## orthorhombic CoRuSc in Imma
revTPSS results
atomic volume: 14.6 Å3/atom

## orthorhombic Sb2Sc5 in Cmcm
r2SCAN+rVV10 results
atomic volume: 23.2 Å3/atom

## tetragonal CuIn5Se8 in P-42m
r2SCAN meta-GGA results
atomic volume: 28.2 Å3/atom

## Sr5Mo2N7 in P-1
r2SCAN meta-GGA results
atomic volume: 17.8 Å3/atom
measured: volume = 17.53 Å³/atom (diffraction)

## orthorhombic Ta6TiW5 in Immm
r2SCAN meta-GGA results
atomic volume: 16.9 Å3/atom

## hexagonal Ba3BiO in P6_3/mmc
r2SCAN meta-GGA results
atomic volume: 32.6 Å3/atom

## TaZn2Ga in P4/mmm
r2SCAN meta-GGA results
atomic volume: 14.8 Å3/atom

## orthorhombic Au4CaSi2 in Cmmm
r2SCAN meta-GGA results
atomic volume: 18.6 Å3/atom

## monoclinic Ga2Mg3Sr in C2/m
vdW-DF-cx results
atomic volume: 23.9 Å3/atom

## α-bismuth sesquioxide in P2_1/c
r2SCAN meta-GGA results
atomic volume: 16.7 Å3/atom
measured: volume = 16.47 Å³/atom (diffraction)

## rhombohedral Ca3SnTe4 in R-3m
HSE06 hybrid DFT results
atomic volume: 32.6 Å3/atom

## orthorhombic silicon monotelluride in Pnma
r2SCAN+D4 results
atomic volume: 26.9 Å3/atom

## Bi2SnSe4 in R-3m
HSE06+D3 results
atomic volume: 27.0 Å3/atom

## tetragonal PtTi2 in I4/mmm
r2SCAN meta-GGA results
atomic volume: 15.9 Å3/atom

## rhombohedral AsInTeZn in R3m
rev-vdW-DF2 results
atomic volume: 29.0 Å3/atom

## In2AsP in I-42d
HSE06+D3 results
atomic volume: 26.0 Å3/atom